DFT results

triclinic copper(II) tungstate
functional: r2SCAN+rVV10
remark: not the ground state
calculated largest Eg near the Fermi energy: 0.963 eV
calculated occupied-unoccupied gap: 0.806 eV
measured: band gap 2.3 eV (triclinic, wolframite-related, 300 K, optical absorption)

Pb3SnO6 in R-3, indium incorporated on the lead sublattice (site 1 of 2), 16.7% In doping
functional: rev-vdW-DF2
calculated largest Eg near the Fermi energy: 0.949 eV
calculated occupied-unoccupied gap: 0.000 eV